Computed values

Crystal & Symmetry & System & Theory & Remark & Result & experiment \\
\hline
VTi$_2$HfO$_8$ & Cm & nitrogen atom occupying an oxygen lattice site (site 2 of 8), site fraction 1/32 & HSE & doubtful & calculated widest DOS gap near the Fermi level E$_F$ 0.776 eV & - \\
FeNi$_3$ & P4/mmm & - & r²SCAN & - & density of states within about 0.4 eV of the Fermi energy 0.908 states/eV per atom; DOS spin polarization near E$_F$ -69.10 %; maximum local spin moment 2.969 Bohr magnetons & FeNi3 (Pm-3m): ordered moment = 2.75 μB (for Fe, neutron diffraction) \\
AlNi$_2$Mo & P4/mmm & (110) surface, 7.6 Å thick layer & GGA-PBEsol & - & work function Φ 4.6 eV & - \\
YAg8Al4 & C2/m & Pb substituting for Ag (12-fold site), 1 in 16 & HSE & - & density of states within about 0.4 eV of the Fermi energy 0.268 states/eV per atom & - \\
MoVSi$_4$ & Cmme & - & PET-OMat-S (machine-learned potential) & - & bulk elastic modulus 187 GPa & - \\
InGaS2 & Cm & sheet, 2 layers & rev-vdW-DF2 & doubtful & E$_{vac}$ − E$_{VBM}$ 5.8 eV & - \\
Sn$_4$AuPt$_2$ & - & slab cut parallel to the (0001) plane, thickness ≈ 9 Å, indices referred to the ordered cell, Si substituted for the outermost Sn & HSE & - & calculated E$_g$ 0.0 eV & - \\
Ni$_2$ZrSi$_2$ & I4/mmm & (100) surface, 7.5 Å thick layer & r2SCAN+rVV10 & - & density of states within about 0.2 eV of the Fermi energy 0.799 states/eV per atom & - \\
PtN2 & Pa-3 & (001) surface, 12.0 Å film & revTPSS & - & work function Φ 4.8 eV & - \\
Mo$_7$Nb$_9$ & Pm$\bar{3}$m & tin atom occupying a niobium lattice site (next to 7 Mo and 1 Nb), site fraction 1/18 & HISS & - & density of states within about 0.4 eV of the Fermi energy 0.620 states/eV per atom & - \\
ScTeI & Pmmn & ultrathin sheet, 1L nanosheet & LDA & - & hole effective mass (harmonic mean over directions) 0.222 m₀ & - \\
ZnAgPtSc & F$\bar{4}$3m & (110) surface, 4.5 Å thick layer & r²SCAN & - & ⟨d$_{NN}$⟩ 2.632 angstrom; separation of the film's two opposite outermost atomic planes 2.860 angstrom; minimum interatomic distance 2.583 angstrom & - \\